How well do first-principles methods describe Cd2P2O7 (P-1)?

Volume: calculated: r2SCAN+rVV10 11.9 Å³/atom; DFT-HSE06 12.59 Å³/atom; DFT-r2SCAN 12.2 Å³/atom | lab: 12.12 Å³/atom (292 K, diffraction)
Density: calculated: DFT-r2SCAN 4.93 g/cm³; DFT-HSE06 4.78 g/cm³; r2SCAN+rVV10 5.05 g/cm³ | lab: 4.965 g/cm³ (288 K); 4.9 g/cm³; 4.886 g/cm³ (X-ray cell); 4.97 g/cm³